Pt3NiAl4 [R3] (-0.5% biaxial strain in the (0001) plane) was studied in DFT (PBEsol), where its volume equals 13.8 Å³ per atom.
As measured, unstrained TiN (Fm-3m) has a volume of 9.51 Å³/atom (diffraction). Within DFT (PBE), titanium(III) nitride (-1% [001] uniaxial strain) is found to have a volume of 9.5 Å³ per atom.
Sn5S3Se7 [P3m1] (+1.5% biaxial strain in the (0001) plane) was studied in r²SCAN+D3(BJ), where its volume equals 25.7 Å³ per atom.
ZrTi3O8 [P-4m2] (-0.75% uniaxial strain along [110]) was studied in DFT (PBEsol), where its volume equals 12.0 Å³ per atom.
As measured, Cs2NaYCl6 (Fm-3m) has a volume of 30.97 Å³/atom (diffraction). Within r2SCAN meta-GGA, elpasolite dicesium sodium yttrium hexachloride is found to have a volume of 30.9 Å³ per atom.
Ba3 C2 In2 Zr3 [P-4m2] was studied in rev-vdW-DF2, where its volume equals 26.4 Å³ per atom.
Within SevenNet-0 (machine-learned potential), Hf1 O8 Sn3 [Cmmm] is found to have a volume of 12.6 Å³ per atom.
Experiment gives GaSe (P63/mmc) a volume of 24.24 Å³/atom (diffraction). beta-GaSe [P63/mmc] was studied in rev-vdW-DF2, where its volume equals 25.0 Å³ per atom.
Au3 Cu1 Pd1 [P3m1] was studied in PET-OMat-S (machine-learned potential), where its volume equals 18.6 Å³ per atom.
Ga2 Li2 S1 Se3 [P3m1] was studied in PBE+D3(BJ), where its volume equals 19.5 Å³ per atom.
Within DFT-LDA, Ba3 Hf2 O9 Zr1 [P4/mmm] (+1.5% [001] uniaxial strain) is found to have a volume of 14.2 Å³ per atom.
Within PET-OMat-S+D3(BJ) (machine-learned potential), Cs4I3Br [Im-3m] (at 6 GPa) is found to have a volume of 35.7 Å³ per atom.
ordered Ge0.5Si0.5O2 [P3] (P3 site ordering, fraction of unlike pairs = 62%) was studied in SevenNet-0 (machine-learned potential), where its volume equals 17.1 Å³ per atom.
Within DFT (PBE), Mg2 O6 Si1 Ti1 [R3] (pressure: 9 GPa) is found to have a volume of 9.3 Å³ per atom.
As measured, Cs2PtI6 (Fm-3m) has a volume of 40.73 Å³/atom (diffraction). Cs2PtI6 [Fm-3m] was studied in DFT (PBE), where its volume equals 45.4 Å³ per atom.
Al1 As1 Ga2 P2 [Imm2] was studied in GFN1-xTB (tight binding), where its volume equals 22.4 Å³ per atom.
In experiments on unstrained AgBiSe2 (R-3m), the volume is 24.77 Å³/atom (diffraction). Within DFT (PBEsol), rhombohedral AgBiSe2 [R-3m] (+1.2% biaxial strain in the (11-20) plane) is found to have a volume of 24.7 Å³ per atom.
LiCo2O4 [P2/m] (+1.5% uniaxial strain along [010]) was studied in DFT (PBE), where its volume equals 9.6 Å³ per atom.
ordered Zr0.5Ti0.5O2 [P-4m2] was studied in DFT (PBEsol), where its volume equals 10.4 Å³ per atom.
Experiment gives HfSiO4 (I41/amd) at ambient pressure a volume of 10.73 Å³/atom (diffraction). Within BLYP, hafnium(IV) silicate [I41md] (pressure: 15 GPa) is found to have a volume of 10.0 Å³ per atom.
In the lab, Co1 Fe1 (Pm-3m) shows a volume of 11.66 Å³/atom (diffraction). Co1 Fe1 [Cmmm] was studied in DFT (PBE), where its volume equals 11.4 Å³ per atom.
Fe3Co3S8 [R-3m] (+1.5% biaxial strain in the (0001) plane) was studied in SevenNet-0 (machine-learned potential), where its volume equals 15.0 Å³ per atom.
Within PET-OMat-S+D3(BJ) (machine-learned potential), Ge3 Hf3 N8 [Pm] is found to have a volume of 14.3 Å³ per atom.
As measured, Sc2O3 (Ia-3) has a volume of 11.92 Å³/atom (diffraction). scandium sesquioxide [P-3m1] was studied in PET-MAD-S 1.6 (machine-learned potential), where its volume equals 11.0 Å³ per atom.